Simulation summary

compound  space group  case  theory  result  observed
Sc$_{2}$ZrC$_{2}$  No. 164  -  DFT (r2SCAN)  rigidity modulus 67.3 GPa; Young's modulus of elasticity 167 GPa  -
CaNi$_{5}$Si$_{2}$  No. 139  spin-orbit: if heavy  DFT (r2SCAN)  electrical resistivity due to phonon scattering at room temperature in the direction of highest conductivity (r²SCAN plus any spin-orbit coupling correction) 10.55 uOhm cm; ρ$_{max}$/ρ$_{min}$ over directions (r2SCAN, SOC-corrected where applicable) 1.48; Ziman resistivity ρ$_{e}$-ph at T = 77 K (r²SCAN plus SOC correction, if any) 1.76 uOhm cm; r2SCAN phonon-limited temperature coefficient of resistivity α at room temperature with any correction for spin-orbit coupling 0.372 % per K; Drude relaxation time at room temperature (r2SCAN, with any spin-orbit correction) 27.4 fs; r2SCAN plasma frequency 3.89 eV  -
NaGd$_{4}$S$_{5}$  No. 87  temperature: 300  Boltzmann equation in r²SCAN  mean fractional phonon linewidth ⟨Γ/ω⟩ at room temperature from r²SCAN 0.9 %; off-diagonal share of the lattice thermal conductivity at room temperature from r2SCAN Boltzmann transport 0.00 %  -
BeZnGe$_{2}$As$_{4}$  No. 82  -  DFT (r2SCAN)  mean atomic volume 21.1 A^3/atom  -
SrAl(BO3)F2  P-62c  -  DFT (r2SCAN)  bulk elastic modulus 89 GPa  -
Dy$_{2}$Mo$_{3}$O$_{12}$  No. 113  -  r²SCANh  E$_{form}$ -2.71 eV per atom  -
Gd$_{3}$GaO  No. 221  -  DFT (r2SCAN)  magnetization M 0.00 Bohr magnetons per atom  -
Nb$_{3}$Te$_{4}$  No. 176  -  r²SCAN+rVV10  mean atomic volume 26.0 A^3/atom  volume 25.69 Å³/atom (diffraction)
In$_{6}$ReO$_{12}$  No. 148  gap: HSE06  r²SCAN with the gap of HSE06, with independent particles  thickness for OD 3 at 193 nm 178 nm; n$_{film}$(193 nm) 1.88; optical constant k of the film at 193 nm 0.59  -
Ga5As3Se3  Cm  -  r²SCAN+rVV10  magnetization M 0.00 Bohr magnetons per atom  -
Mg3(BO3)2  Pnnm  -  hybrid DFT (HSE06)  calculated bandgap energy 7.27 eV  -
CaMnTe$_{2}$  No. 115  -  DFT (r2SCAN)  site magnetic moment (max.) 4.41 μB; J$_{s}$ 0.00 T; energy by which FM order is favored over the best competing order -42 meV per magnetic atom  -
NaGaTeSe  No. 24  -  r²SCAN+rVV10  magnetization M 0.00 Bohr magnetons per atom  -
Sr2CuZn2P3  P63/mmc  -  hybrid DFT (HSE06)  lattice thermal conductivity κ$_{a}$ at room temperature (Boltzmann transport, HSE06 hybrid functional) 6.51 W/(m·K); lattice thermal conductivity κ$_{b}$ at room temperature from HSE06 BTE calculations 6.51 W/(m·K); HSE06 lattice thermal conductivity κ$_{lat}$ in the c direction at room temperature from the phonon Boltzmann equation 3.69 W/(m·K); cutoff MFP giving half of the total lattice thermal conductivity at room temperature by the BTE with the HSE06 hybrid functional 39.5 nm; κ$_{L}$,avg (300 K, isotopically pure, BTE, HSE06) 5.70 W/(m·K); relative weight of the four-phonon channel in the scattering of phonons that carry heat, from HSE06-based Boltzmann transport at room temperature 7.6 %  -
LiScO2  I41/amd  (001) surface  DFT (r2SCAN)  surface energy 0.97 J/m^2  -
Ta$_{3}$AlC  No. 63  -  DFT-PBEsol  bulk elastic modulus 217 GPa  -
CoSn(PO4)2  P21/m  -  r²SCAN+U  density ρ 4.28 g/cm^3; energy above the lowest-energy combination of other phases 34 meV per atom  -
Nb$_{2}$Si(211)  No. 140  -  DFT (r2SCAN)  work function 4.27 eV  -
Bi2Te2S  R-3m  -  AMSET without the carriers' screening of phonons (r²SCAN's bands fitted to HSE06's, with spin-orbit coupling)  p-type Seebeck coefficient S (10¹⁹ cm⁻³, 600 K, AMSET) 354 uV/K; polar optical phonon scattering rate of holes in the pure crystal at 600 K 110.9 per ps; relative contribution of polar optical phonons to hole scattering in the pure crystal at 600 K 75 %; AMSET-predicted p-type electrical conductivity at a carrier density of 10¹⁹ cm⁻³ and T = 600 K 86 S/cm  -
Cu$_{3}$AsS$_{4}$(120)  No. 31  -  DFT (r2SCAN)  surface energy 0.28 J/m^2  -
CsAsF4  P21  -  hybrid DFT (HSE06)  calculated E$_{g}$^dir 6.21 eV  -
ZnGaAsTe  R3m  -  HSE06+D3  magnetization M 0.00 Bohr magnetons per atom  -
Sm2Ti2O7  Fd-3m  -  DFT (r2SCAN)  density ρ 6.30 g/cm^3; energy above the lowest-energy combination of other phases 27 meV per atom  -
Zr$_{3}$N$_{2}$  No. 71  -  DFT (r2SCAN)  E$_{form}$ -1.60 eV per atom  -